Computed values

According to GLLB-SC, PbSnO2 in P4mm, #99 (-2% [001] uniaxial strain) has a hole effective mass (harmonic mean over directions) of 2.928 m_0.
At the r²SCAN+rVV10 level, Mg2SO in P4/mmm, #123 shows a calculated lowest direct bandgap of 3.982 eV.
According to r2SCAN meta-GGA, Hf2TiIrSi4 in Pm, #6 (-0.75% [010] uniaxial strain) has a longest Ti–neighbour distance in the first coordination sphere of 2.820 Å and an average Poisson strain of 0.305 %.
At the revPBE level, Li3FeF6 in R-3, #148 shows a largest local magnetic moment (spin contribution) of 4.134 Bohr magnetons.
At the PET-MAD-S 1.6 (machine-learned potential) level, a sheet of TaS2 shows an average in-plane Young's modulus of the sheet of 86.31 N/m.
According to r2SCAN meta-GGA, NaCrO2 in C2/m has a largest local magnetic moment (spin contribution) of 2.438 Bohr magnetons.
At the MACE-MPA-0 (machine-learned potential) level, HfVS4 in Pc, #7 shows an average volume per atom of 18 Å^3/atom.
At the HSE06 hybrid DFT level, MoSe2 in R3m (on the lattice of MoS2) shows a calculated VBM–CBM gap of 1.0 eV. In experiments on MoSe2 (R3m), the optical gap is 1.54 eV (nanostructure, 1 layer, photoluminescence).
According to PET-OMat-S (machine-learned potential), RuMn3S8 in R-3, #148 has a min. optical phonon freq. at Γ (imag. as negative) of 176.9 cm⁻¹.
According to PET-OMat-S (machine-learned potential), Pd2Au3 in P4/mmm, #123 has an average volume per atom of 17 Å^3/atom.
At the DFT (PBEsol) level, CoNi3Al4 in Im-3m, #229 (ε_biax = -1% in the (001) plane) shows a crystallographic density Dx of 6.149 g/cm3, a mean nearest-neighbour (NN) spacing of 2.469 Å, a shortest Ni nearest-neighbour distance of 2.469 Å, a longest Ni–neighbour distance in the first coordination sphere of 2.469 Å and an out-of-plane strain normal to (001) of 1.514 %.
At the DFT (PBEsol) level, CoPtB2 in Amm2, #38 shows an average volume per atom of 9 Å^3/atom.
According to DFT (PBEsol), GaAlNP in Pm, #6 has a ΔHf of -0.5 eV per atom.
According to PBE+U, Ni2CrO5 in Cmcm has an average volume per atom of 11 Å^3/atom.
According to r2SCAN meta-GGA, HTT La2CuO4 (+1% [001] uniaxial strain) has a lattice constant a of 3.772 Å, a lattice parameter c of 13.30 Å, a crystallographic density Dx of 7.114 g/cm3, a mean nearest-neighbour (NN) spacing of 2.146 Å, a shortest La nearest-neighbour distance of 2.341 Å and a longest La–neighbour distance in the first coordination sphere of 2.341 Å. Experimentally, unstrained La2CuO4 (Cmce) has a density of 7.03 g/cm³ (single crystal, annealed in N2). Experimentally, unstrained La2CuO4 (tetragonal, I4/mmm) has a = 3.81, c = 13.18 Å.
At the PBE+U level, SrNi2Bi2O8 in R-3, #148 shows a ΔHf of -1.4 eV per atom.
According to DFT-LDA, Mo in Im-3m, #229 has a bulk modulus B of 293 GPa. In the lab, it shows a bulk modulus of 262 GPa (bcc, single crystal, 300 K, adiabatic).
According to DFT (PBEsol), a freestanding sheet of InS (uniaxial ε = -1.2% along the shortest lattice translation) has a strain energy of 0.846 meV atom⁻¹ and a uniaxial stress (tension positive) of -0.701 N/m.
According to DFT-LDA, Pb2SiGe3 in Cm, #8 (+1.2% [001] uniaxial strain) has an average DOS within approximately ±0.2 eV of the Fermi level of 0.066 states/eV per atom, a strain energy of 0.832 meV atom⁻¹ and a uniaxial stress (tension positive) of 0.824 GPa.
At the revPBE level, TiNbO4 in Imm2, #44 (remark: doubtful: it includes the strain energy of another functional's geometry) shows a ΔHf of -2.7 eV per atom.
According to DFT (PBEsol), Pd2CoNiO4 in P2/m, #10 has an average volume per atom of 10 Å^3/atom.
According to PBE+rVV10L, TiTaC2 in P2/m, #10 has an average DOS within approximately ±0.4 eV of the Fermi level of 0.294 states/eV per atom.
According to DFT (PBEsol), GaAlP2 in P-4m2, #115 (ε_biax = +1.2% in the (110) plane) has a min. optical phonon freq. at Γ (imag. as negative) of 117.4 cm⁻¹ and a mean electronic dielectric constant ε∞ of 9.529.
At the DFT-LDA level, alpha-Si3N4 in P31c (+2.4% biaxial strain in the (10-10) plane) (remark: doubtful) shows a hole effective mass (harmonic mean over directions) of 1.451 m_0.